Computed values

Compound & Space group & Case & Functional & Remark & Result & experiment \\
\hline
tetragonal MnPt14Sn & P4/mmm & - & HSE06 & doubtful: it includes the strain energy of another functional's geometry & E_f -0.28 eV per atom & - \\
trigonal SnPtSSe3 & P3m1 & +2.25% shear, axes [0001] and [11-20] & r²SCAN+D3(BJ) & - & calculated minimum vertical band gap 1.279 eV & - \\
orthorhombic copper antimony ditelluride & Amm2 & - & PBEsol & - & calculated band gap 0.00 eV & - \\
tetragonal FeGa4Al & I4/mcm & - & PBEsol & - & a 6.207 Å; cell length c 9.498 Å; mass density 6.566 g/cm^3; average distance from each atom to its closest neighbor 2.491 Å; d_min(Al–first shell) 2.374 Å; largest Al–ligand distance in the first coordination shell 2.374 Å & - \\
rhombohedral Ca2Rh3Pt & R-3m & pressure: 5 GPa & PET-OMat-S (machine-learned potential) & - & volume per atom 17.6 Å³/atom & - \\
Sc6InBAl4N12 & Cm & - & HSE06 & - & calculated minimum vertical band gap 3.170 eV & - \\
orthorhombic NiTeMoO6 & P21212 & - & rVV10 & not the ground state; doubtful & CBM effective mass 4.91 m₀ & - \\
tetragonal Rh5GaAs & P4/mmm & lattice fixed to that of Pt5GaAs & WC & - & DOS within ~0.2 eV of EF 1.238 states/eV per atom & - \\
bcc argon & Im-3m & - & rVV10 & doubtful: two programs disagree under rVV10 & volume per atom 35.3 Å³/atom & - \\
cubic indium monoiodide & Fm-3m & - & PBEsol & - & volume per atom 39.3 Å³/atom & InI (Cmcm): volume = 37.35 Å³/atom (diffraction) \\
orthorhombic TiGeO4 & Cmmm & - & PBE0 & - & calculated band gap 3.51 eV & - \\
tetragonal Cr3HfCN3 & P4/mmm & - & HSE06 & - & bulk modulus 256 GPa & - \\
orthorhombic NbW3S4Se4 & Imm2 & [001] axis strained uniaxially by +1% & GFN1-xTB (tight binding) & - & DOS within ~0.4 eV of EF 0.383 states/eV per atom; E(ε) − E(0) 0.889 meV atom⁻¹; uniaxial stress (tension positive) 1.552 GPa & - \\
triclinic C6H12N2S4 & P-1 & pressure: 1 GPa & r²SCAN+D3(BJ) & doubtful: the cell may not be fully relaxed; without LO-TO splitting & ω_max(Γ) 3267 cm⁻¹ & - \\
Ga5Al3Te3Se5 & P3m1 & +1.2% shear strain between [11-20] and [1-100] & PBEsol+D3(BJ) & - & calculated minimum vertical band gap 0.492 eV & - \\
Ba2Pb4HfO8 & I4/mmm & - & LDA & doubtful: it includes the strain energy of another functional's geometry & E_f -2.20 eV per atom & - \\
tetragonal CuAl2AsSe2 & I-4m2 & lattice fixed to that of CuAl2PSe2 & r2SCAN & - & calculated minimum vertical band gap 1.273 eV & - \\
TiHgS2 & R-3m & - & PET-OMAD-S (machine-learned potential) & - & min. optical phonon freq. at Γ (imag. as negative) 16.86 cm⁻¹ & - \\
monoclinic Na2AuCoO4 & Pm & - & MS1 & - & maximum local spin moment 1.672 Bohr magnetons & - \\
monoclinic Mn2CoS2O4 & Cm & [010] axis strained uniaxially by +1.6% & PBEsol+DMFT & - & largest long-lived d-shell local moment in the paramagnetic state 3.054 Bohr magnetons; maximum short-time (τ = 0) d-shell moment 3.265 Bohr magnetons & - \\
monoclinic Y4Au4SiGe3 & Cm & (010) in-plane biaxial strain of +1.2% & r2SCAN & - & a 17.02 Å; b-axis lattice constant 4.340 Å; cell length c 7.688 Å; mass density 9.106 g/cm^3; average distance from each atom to its closest neighbor 2.711 Å; d_min(Si–first shell) 2.517 Å & - \\
trigonal Sn3Pb3Se5Te & P3m1 & - & M06-SX & - & calculated band gap 0.23 eV & - \\
Hf4Zr2InBi2 & Amm2 & - & PBEsol & - & bulk modulus 114 GPa & - \\
tetragonal zinc selenate & I41/a & - & HSE06+D3(BJ) & - & calculated minimum vertical band gap 4.401 eV; median photon energy of the optical transitions 11.39 eV & - \\